Calculated properties

Formula	Space group	System	observed	Theory	Calculated band gap [eV]
TiZrS4	P3m1	+1.5% uniaxial strain along [11-20]	-	GW (G0W0@PBE)	0.96
γ-Si3N4	Fd-3m	+1% biaxial strain in the (001) plane, other dimensions held	unstrained Si3N4 (cubic spinel, Fd-3m): band gap 4.8 eV (powder, soft X-ray absorption and emission spectroscopy)	r2SCAN	3.71